Zn₂SeS(112̄0) slab (space group P3m1), thickness t = 7.8 Å
functional: DFT (r2SCAN)
mean distance to the nearest neighbour: 2.320 Å
distance between the film's outermost nuclei: 6.391 Å
shortest distance between two atoms: 2.239 Å

Sr₂TiSnO₆(100) slab (space group I4/m), thickness t = 5.6 Å
functional: PBE0
electron affinity: 1.66 eV

CsKO(110) slab (space group F4̄3m), thickness t = 11.7 Å
functional: DFT (LDA)
ionization energy: 2.53 eV

β-cristobalite silica(110) slab (space group I4̄2d), thickness t = 7.1 Å
functional: PBE+D4
ionization energy: 8.33 eV
experiment: SiO2 (amorphous): ionisation energy = 9.4 eV

PdAu, (110) thin film, film thickness ~10 Å, {100}-oriented with respect to the parent cubic axes, Ag in place of the outermost Au
functional: DFT (LDA)
remark: doubtful
density of states within about 0.2 eV of the Fermi level: 0.797 states/eV per atom

CoWP (space group Pnma)
functional: DFT-PBEsol
density of states within about 0.4 eV of the Fermi level: 0.644 states/eV per atom

TiSiC₂ (space group P3m1), neutral antisite C on the Si sublattice (C_{Si}) (site 2 of 2), 32-atom cell, μ_i = μ_i(pure element)
functional: DFT-PBE
formation energy: 4.49 eV

SnGe₄STe₄ (space group P1)
functional: rVV10
calculated widest gap near the Fermi level: 0.669 eV
calculated gap between filled and empty levels: 0.669 eV

orthorhombic indium monosulfide (space group Pnnm)
functional: MACE-MPA-0+D3(BJ) (machine-learned potential)
volume: 23.4 Å³/atom
experiment: volume = 23.29 Å³/atom (diffraction)

LaAu (space group Cmcm)
functional: PW91
calculated band gap: 0.00 eV

indium phosphide, (110) thin film, thickness ~8 Å, Sb replacing the outermost P atoms
functional: PBE+D3
ionization energy: 4.21 eV

Cs₂CdCl₂F₂ (space group I4/mmm)
functional: PBE+D3(BJ)
elastic Debye temperature: 165.4 K

Sc₂SeTe₂ (space group R3̄m), ultrathin sheet, layer count 1
functional: DFT (LDA)
cleavage energy: 0.27 J/m2

titanium diselenide, Hf replacing Ti (Hf_{Ti}) in a sheet, 1 of 12 replaced
functional: DFT-PBE
ionization energy: 5.36 eV

CsGdCdTe₃ (space group Cmcm)
functional: PBEsol+U
largest spin moment on one atom: 6.888 μB

Co₃Cu (space group Pm3̄m)
functional: DFT-PBEsol
density of states within about 0.4 eV of the Fermi level: 1.146 states/eV per atom
spin polarisation near the Fermi level: -75.22 %
largest spin moment on one atom: 1.781 μB

orthorhombic zinc silicon nitride
functional: DFT-PBE
formation energy: -0.78 eV/atom

Cs₃HF₂ (space group Immm), neutral O interstitial (Oᵢ), 30-atom cell, μ_i = μ_i(pure element)
functional: DFT-PBEsol
formation energy: -3.52 eV

Na₆PBi (space group P6̄m2), neutral Na vacancy (V_{Na}) (11-fold site), supercell size: 24 atoms
functional: HSEsol
calculated widest gap near the Fermi level: 0.565 eV

Zn2GaAl3O8 (space group Cm), neutral Al vacancy (site 2 of 3), 28-atom cell
functional: DFT (LDA)
remark: doubtful: the moment doesn't fit the electron count, so bands are partly filled on this k-mesh
calculated widest gap near the Fermi level: 2.569 eV
calculated gap between filled and empty levels: 0.000 eV

hafnium trisulfide (space group P2₁/m), ultrathin sheet, layer count 1
functional: optB86b-vdW
ionization energy: 6.04 eV

Heusler LiAg₂In(110) slab, thickness t = 9.4 Å
functional: DFT-PBEsol
remark: doubtful: it includes the strain energy of another functional's geometry
surface energy: 0.83 J/m2

Ta₂NbRu₃ (space group P4/mmm)
functional: DFT-PBE
lattice constant a: 3.075 Å
lattice constant c: 10.23 Å
density: 13.02 g/cm³
mean distance to the nearest neighbour: 2.711 Å
shortest distance between two atoms: 2.656 Å

NaAg₂CuI₄ (space group P4̄2m)
functional: DFT-PBE
mean electron effective mass: 0.21 m_e

HfNiGe (space group I4̄m2), neutral Hf vacancy (V_{Hf}), biaxial ε_∥ = +2%, (001) plane in the ordered lattice's basis, cell size 24 atoms
functional: DFT-PBEsol
remark: doubtful: the moment doesn't fit the electron count, so bands are partly filled on this k-mesh
net spin moment of the cell: 0.725 μB
largest spin moment on one atom: 0.087 μB

MoRu (space group Pm-3m), (110) surface, 11.0 Å film
functional: DFT-PBE
remark: doubtful: the cells may differ in a second way, such as a distortion that only some of them made, so their differences needn't come from the stated change
density of states within about 0.2 eV of the Fermi level: 1.029 states/eV per atom

Cd2P3I (space group C2/c), (001) surface, 3.7 Å film
functional: revPBE
calculated smallest direct gap: 1.461 eV
experiment: bulk Cd2P3I (Cc): band gap = 1.83 eV

ScGaAl₂P₄(110) slab (space group P4/mmm), thickness t = 12.9 Å
functional: WC
density of states within about 0.2 eV of the Fermi level: 0.349 states/eV per atom

YSc₂Al₂GaN₆ (space group C2)
functional: PBE0
remark: doubtful: it includes the strain energy of another functional's geometry
energy of mixing from YSc4GaN6 and YAl4GaN6 in the C2 structure: 58.83 meV/atom

YMnAl(100) slab (space group P4/nmm), thickness t = 8.4 Å
functional: DFT-PBEsol
density of states within about 0.2 eV of the Fermi level: 0.886 states/eV per atom
spin polarisation near the Fermi level: -18.70 %
largest spin moment on one atom: 2.493 μB

GaAl3B2AsP5 (space group Cm)
functional: DFT-PBE
mean electron effective mass: 0.31 m_e

Sn₂BrI₃ (space group P3m1), neutral antisite I on the Br sublattice (I_{Br}), 24-atom cell, μ_i = μ_i(pure element)
functional: MACE-MPA-0+D3(BJ) (machine-learned potential)
formation energy: 0.28 eV